crystal  symmetry  functional  volume per atom [A^3/atom]  measured
Hf3ZnC2  P63/mmc  r2SCAN meta-GGA  15.1  -
Zr2CoNi6  C2/m  r2SCAN meta-GGA  12.7  -
Mg4Hg3In  Pmmm  r2SCAN meta-GGA  21.0  -
Cd5In2Se8  I-4m2  r²SCAN+rVV10  28.4  -
NdBi2O4I  P4/mmm  r2SCAN meta-GGA  19.3  volume = 18.84 Å³/atom (diffraction)
Sr3Cu2Ge3  Cmcm  r2SCAN meta-GGA  24.5  -
La3Pd4Al4  Immm  r2SCAN meta-GGA  20.7  -
InAsTe3  Cmc21  rev-vdW-DF2  30.2  -
Bi8Ga16TeS31  P1  r²SCANh  25.2  -
gamma2-Mn5Al8  R3m  r2SCAN meta-GGA  14.5  -
Nd2Zn2Te  R-3m  r2SCAN meta-GGA  26.1  -
InAl3N4  Cm  r2SCAN meta-GGA  11.6  -